First-principles data

Ga2SbAs (space group P-4m2) by HSE06@PBE → calculated smallest direct gap 0.901 eV [observed: GaAs0.5Sb0.5 (alloy, F-43m): band gap 0.81 eV]
Li3Fe3NbO8 (space group R-3m), under uniaxial strain of -1.5% in the [0001] direction by DFT (PBE) (remark: doubtful) → density of states within about 0.4 eV of the Fermi level 0.330 states/eV per atom, spin polarisation near the Fermi level -76.56 %
MgZn2O3 (space group Cmc21), +1.5% biaxial strain in the (001) plane by PET-MAD-S 1.6 (machine-learned potential) → energy relative to the unstrained cell 3.300 meV/atom, mean in-plane stress, positive in tension 2.921 GPa
RbMgBi (space group P4/nmm) by r2SCAN meta-GGA → volume 36.0 Å³ per atom
RbMg4ScAs4 (space group P2/m), biaxially strained by +2% in the (001) plane by DFT (PBEsol) (remark: doubtful) → mean electron mass 0.42 electron masses
In3NP2 (space group Pm), biaxially strained by -2.4% in the (001) plane by r2SCAN meta-GGA → energy relative to the unstrained cell 13.88 meV/atom, mean in-plane stress, positive in tension -4.274 GPa
orthorhombic TiNiSi (space group Pnma), +3% biaxial strain in the (001) plane, other dimensions held by DFT (PBEsol) → density of states within about 0.4 eV of the Fermi level 0.602 states/eV per atom, energy relative to the unstrained cell 27.45 meV/atom, mean in-plane stress, positive in tension 10.98 GPa
Ca3Gd2Al9 (space group R3m) by PBE+U → net moment 0.00 μB per atom
hieratite (potassium hexafluorosilicate), under uniaxial strain of -1.6% in the [001] direction by DFT (PBE) (remark: without LO-TO splitting) → top optical phonon 705 cm⁻¹ [observed: unstrained K2SiF6 (cubic, Fm-3m): highest zone-centre phonon 722 cm⁻¹ (powder, infrared and INS)]
Ti2Se3S, isolated sheet by DFT (PBE) → work function 5.36 eV
germanium selenide (GeSe) (space group P63/mmc) by DFT-LDA → density of states within about 0.2 eV of the Fermi level 0.167 states/eV per atom, mean Fermi velocity 7.181 10⁵ m/s, energy relative to the Pnma structure 55.62 meV/atom, shear modulus (Hill average) 33.11 GPa, Young's modulus (Hill average) 84.95 GPa, Poisson's ratio (Hill average) 0.283
orthorhombic dicobalt phosphide, biaxially strained by +2.4% in the (100) plane by PET-OMat-S (machine-learned potential) → energy relative to the unstrained cell 10.68 meV/atom, mean in-plane stress, positive in tension 6.568 GPa
ZrTi3O8 (space group P-4m2), at 4 GPa by GFN1-xTB (tight binding) (remark: doubtful) → hole mass (harmonic mean over directions) 3.474 m_e
niobium digermanide (NbGe2) (space group I4/mmm), relaxed from the MoSi2 structure type by DFT (PBEsol) (remark: doubtful: it includes the strain energy of another functional's geometry) → energy of formation -0.36 eV per atom [observed: NbGe2 (P6222): formation enthalpy -20.8 kcal/mol (298 K)]
yttrium tantalate (YTaO4) (space group P-4m2) by PW91 → volume 11.7 Å³ per atom [observed: YTaO4 (P2/c): volume 12.25 Å³/atom (diffraction)]
K2Cr2MnO7 (space group P21) by PBE+U → calculated gap between filled and empty bands at the mesh's k-points, which can be wider than the band gap (0 if under 0.1 eV) 1.24 eV